First-principles data

With MACE-MPA-0 (machine-learned potential), we obtain for CeB6 in Pm-3m a B$_{0}$ of 186 GPa. In the lab, it shows a bulk modulus of 182 GPa (simple cubic hexaboride, 300 K, Brillouin scattering). Calculations on hexagonal Co$_{3}$Cu in P$\bar{6}$m2 with SevenNet-0 (machine-learned potential) yield a B$_{0}$ of 172 GPa. With PBE, we obtain for Ag in Fm-3m a B$_{0}$ of 93 GPa. Measurements on it find a bulk modulus of 101 GPa (fcc, 298 K). With PET-OMat-S (machine-learned potential), we obtain for orthorhombic Hf$_{3}$VO$_{8}$ in Immm a B$_{0}$ of 207 GPa. With optB88-vdW, we obtain for Mo in Im-3m a B$_{0}$ of 262 GPa. Experimentally, it has a bulk modulus of 272 GPa. Calculations on monoclinic Bi$_{4}$SbO$_{4}$I in C2/m with MACE-MPA-0 (machine-learned potential) yield a B$_{0}$ of 50 GPa. With PET-OMat-S (machine-learned potential), we obtain for ZrCu in Pm-3m a B$_{0}$ of 114 GPa. As measured, ZrCu (amorphous) has a bulk modulus of 101.2 GPa. Calculations on Si7C in P-43m with LDA yield a B$_{0}$ of 114 GPa. Calculations on orthorhombic MnCoPdNi in Pmmm with PET-OMat-S (machine-learned potential) yield a B$_{0}$ of 134 GPa. Calculations on trigonal ordered Sc$_{0.5}$Al$_{0.5}$N in P3m1 with PBE yield a B$_{0}$ of 157 GPa. Calculations on tetragonal YPd$_{2}$Si$_{2}$ in I4/mmm with PBE yield a B$_{0}$ of 132 GPa. Calculations on MgGeNP in P3m1 with PBEsol yield a B$_{0}$ of 82 GPa. Calculations on Al4As3Sb in Amm2 with PET-MAD-S 1.6+D3(BJ) (machine-learned potential) yield a B$_{0}$ of 64 GPa. With MEAM (force field), we obtain for trigonal FeCo$_{4}$Ni$_{3}$ in P3m1 a B$_{0}$ of 208 GPa. Calculations on orthorhombic ordered HfSn$_{0.5}$Si$_{0.5}$O$_{4}$ in Pmmm with SevenNet-0 (machine-learned potential) yield a B$_{0}$ of 223 GPa. With SevenNet-l3i5 (machine-learned potential), we obtain for monoclinic V$_{2}$W$_{3}$C$_{2}$N$_{3}$ in Pm a B$_{0}$ of 362 GPa. Calculations on cubic PtSi (platinum silicide) in Fm$\bar{3}$m with PBE yield a B$_{0}$ of 165 GPa. Calculations on Ru4Ge3Sn in R3 with PET-OMat-S (machine-learned potential) yield a B$_{0}$ of 157 GPa. With MACE-MPA-0 (machine-learned potential), we obtain for CoCu in I41/amd a B$_{0}$ of 160 GPa. Calculations on hexagonal ordered Si$_{0.5}$Ge$_{0.5}$ in P6$_{3}$/mmc with PBE yield a B$_{0}$ of 72 GPa. Calculations on monoclinic InSbAl$_{2}$N$_{4}$ in Pm with PET-MAD-S 1.6 (machine-learned potential) yield a B$_{0}$ of 138 GPa. With PBEsol, we obtain for B1 titanium carbide a B$_{0}$ of 267 GPa. Experimentally, it has a bulk modulus of 242 GPa (cubic, polycrystal, 293 K). Calculations on cubic Ge$_{3}$N$_{4}$ (germanium nitride) in Fd$\bar{3}$m (on the lattice of Si3N4) with PBE yield a B$_{0}$ of 481 GPa. In the lab, unstrained Ge3N4 (γ, spinel, Fd-3m) shows a bulk modulus of 295 GPa (equation of state). Calculations on cubic BaCrO$_{3}$ in Pm$\bar{3}$m (on the lattice of BaMoO3) with PET-OMat-S (machine-learned potential) yield a B$_{0}$ of 57 GPa. Calculations on rhombohedral CrMoN$_{2}$ in R$\bar{3}$m with MACE-MPA-0 (machine-learned potential) (remark: not the ground state; doubtful: it relaxed to a cell whose proportions differ from the given one's by over 8%) yield a B$_{0}$ of 220 GPa. Calculations on ZnP4 in P21/c with PBEsol yield a B$_{0}$ of 68 GPa. Calculations on rhombohedral ordered Sc$_{0.4}$Ga$_{0.4}$Al$_{0.2}$N in R3m with PET-OMAD-S+D3(BJ) (machine-learned potential) yield a B$_{0}$ of 229 GPa. With MACE-MPA-0+D3(BJ) (machine-learned potential), we obtain for monoclinic ordered Mg$_{0.25}$Cd$_{0.5}$Hg$_{0.25}$Te in Cm a B$_{0}$ of 39 GPa. Calculations on orthorhombic ScLiSTe in Pmm2 with PBEsol yield a B$_{0}$ of 54 GPa. Calculations on tetragonal In$_{3}$As$_{2}$Sb in I$\bar{4}$m2 with PBE+D4 yield a B$_{0}$ of 49 GPa. Calculations on Pb3C2Ge in Imm2 with MACE-MPA-0 (machine-learned potential) yield a B$_{0}$ of 60 GPa. With MACE-MPA-0 (machine-learned potential), we obtain for cubic MoRu$_{3}$ in Pm$\bar{3}$m a B$_{0}$ of 291 GPa.